According to PET-MAD-S 1.6 (machine-learned potential), a sheet of Zr3SeS5 has a formation energy from the elements of -1.77 eV atom⁻¹.

According to DFT-PBEsol, a Ge2 Mo1 Si2 Ti1(100) slab in C2, monoclinic (4.2 Å thick film) (remark: doubtful: it includes the strain energy of another functional's geometry) has an E_surf of 1.51 J/m^2.

According to DFT-r2SCAN, neutral Va_S (next to 1 Nb and 2 W) in a sheet of Nb1 S4 W1 (36 atoms/cell) has a DOS near EF (about ±0.4 eV) of 0.352 states/eV per atom.

At the r2SCAN+rVV10 level, Mo1 Te4 W1 in P-6m2, hexagonal (remark: doubtful: it includes the strain energy of another functional's geometry) shows a formation energy from the elements of -0.19 eV atom⁻¹.

According to PBE+D3, Al_Zn in chalcopyrite zinc germanium diarsenide (1/8 substitution) (remark: doubtful: it includes the strain energy of another functional's geometry) has a substitution energy E_sub of 0.16 eV.

At the AM05 level, a sodium aluminum dioxide(010) slab in Pna2_1, orthorhombic (3.5 Å thick film) shows a calculated minimum vertical band gap of 2.737 eV.

At the PBE+D3(BJ) level, a 2D sheet of S3 Se1 W2 in Pm, monoclinic (2L) shows an average nearest-neighbor distance ⟨dNN⟩ of 2.428 angstrom, a thickness t measured between outermost atomic centres of 9.751 angstrom and an avg. interlayer spacing of 6.212 angstrom.

According to DFT-PBE, a (111)-oriented film of Pt3 Zn1 (around 9 angstroms thick, outermost zinc swapped out for gallium) has a DOS near EF (about ±0.2 eV) of 0.841 states/eV per atom.

At the DFT-PBEsol level, As_C in C1 Co1 Mn1 Te1 in Pmn2_1, orthorhombic (1/8 substitution) shows a cell length a of 2.995 angstrom, a b of 6.865 angstrom, a unit-cell edge length c of 5.445 angstrom, a mean dopant–neighbour distance over the 5 closest atoms of 2.418 angstrom and a relative change in mean atomic volume of 2.804 %.

According to DFT-PBE, an Al6 Nb1 Ta1(010) slab in C2/m, monoclinic (5.8 Å thick film) has an E_surf of 2.00 J/m^2.

At the DFT-r2SCAN level, a 2D sheet of Pt1 Se6 Sn1 Ti1 in Cm, monoclinic (2L) shows a calculated electronic band gap of 0.68 eV.

According to DFT-PBE, Hf substituting for Nb in TaNb2CN2 in Immm (25% Hf) has a DOS near EF (about ±0.4 eV) of 0.376 states/eV per atom.

According to r2SCAN+rVV10, Fe substituting for Ni in NiTeSe in P3m1 (1 in 9) (remark: doubtful) has a net magnetic moment of the simulation cell (spin only) of 2.548 Bohr magnetons.

At the optB88-vdW level, Ni1 O6 Ti3 in R3, rhombohedral (remark: doubtful: it includes the strain energy of another functional's geometry) shows a formation energy from the elements of -2.89 eV atom⁻¹.

At the WC level, Ge1 Ni1 Pt1 Si1 in Pmn2_1, orthorhombic shows a DOS near EF (about ±0.4 eV) of 0.294 states/eV per atom.

At the DFT-r2SCAN level, a 2D sheet of indium(II) telluride in R3m, rhombohedral (2L) shows a harmonic average of the effective mass of holes over crystal directions of 1.084 m_e.

According to PET-OMAD-S (machine-learned potential), an AlB2-type CaGa2(11-20) slab in P6/mmm, hexagonal (10.8 Å thick film) has an E_surf of 0.98 J/m^2.

At the WC level, neutral Pb_Se in Pb3 S2 Se1 in P-3m1, trigonal (36-site supercell, all Δμ = 0 relative to the elemental phases) (remark: doubtful: it includes the strain energy of another functional's geometry) shows a defect formation enthalpy ΔHf of 3.10 eV.

According to DFT-PBEsol, Cd4 S3 Te1 in R-3m, rhombohedral has a cell volume per atom of 21.4 Å3/atom.

According to LDA+SOC, a Pt1 Si2 Ti1(100) slab in Pmn2_1, orthorhombic (8.0 Å thick film) has a WF of 4.61 eV.

According to DFT-PBE, a B2 Fe1 Ni1(010) slab in P2_1/m, monoclinic (6.0 Å thick film) (remark: doubtful) has a DOS near EF (about ±0.2 eV) of 0.473 states/eV per atom.

According to DFT-PBEsol, a titanium orthosilicate(100) slab in C2/m, monoclinic (4.4 Å thick film) has an electron affinity of 4.25 eV.

At the WC level, a hcp metallic silver(0001) slab in P6_3/mmc, hexagonal (9.5 Å thick film) shows a DOS near EF (about ±0.2 eV) of 0.306 states/eV per atom.

At the MS2 level, Li2 Ni1 O8 W2 in P-1, triclinic shows a largest local magnetic moment (spin contribution) of 1.692 Bohr magnetons. In experiments on it, the ordered moment is 1.8 μB (for Ni, at 1.5 K, by neutron diffraction, on a powder).

According to DFT-PBE, PtCoO2 delafossite (remark: doubtful) has a DOS near EF (about ±0.2 eV) of 0.162 states/eV per atom.

According to HSE06@PBE, the (111) surface of PbF2 in Fm-3m (6.8 Å film) has an ionization energy of 7.50 eV.

According to DFT-r2SCAN, a C1 N2 Nb1 Ta2(010) slab in Amm2, orthorhombic (18.5 Å thick film) (remark: doubtful: it includes the strain energy of another functional's geometry) has an E_surf of 3.33 J/m^2.

At the PBEsol+D3(BJ)-ATM level, neutral Va_N in rock-salt zirconium(III) nitride (in the nitrogen-rich limit, using a cell of 32 atoms) (remark: doubtful) shows a defect formation enthalpy ΔHf of 3.72 eV.

According to DFT-PBE, Hf1 N2 Ta1 in P-6m2, hexagonal has a cell length a of 3.047 angstrom, a unit-cell edge length c of 5.577 angstrom, a theoretical density of 14.35 g/cm³, an average nearest-neighbor distance ⟨dNN⟩ of 2.229 angstrom and an average distance between Hf and its 6 nearest neighbours of 2.277 angstrom.

At the SevenNet-0 (machine-learned potential) level, Nb1 Si4 Ti1 in F222, orthorhombic shows a lowest ω_opt(Γ) (< 0 if imaginary) of 144.7 1/cm.

According to PET-OMat-S (machine-learned potential), a B20 cobalt monosilicide(001) slab (8.9 Å thick film) has an E_surf of 1.89 J/m^2.

According to PW91, Fe_Al in Al1 In1 N2 in P3m1, trigonal (ε_biaxial = +1.6%, strain plane (0001) in the ordered-cell basis, doping level 1/9) (remark: doubtful: it includes the strain energy of another functional's geometry) has a substitution energy E_sub of 3.21 eV.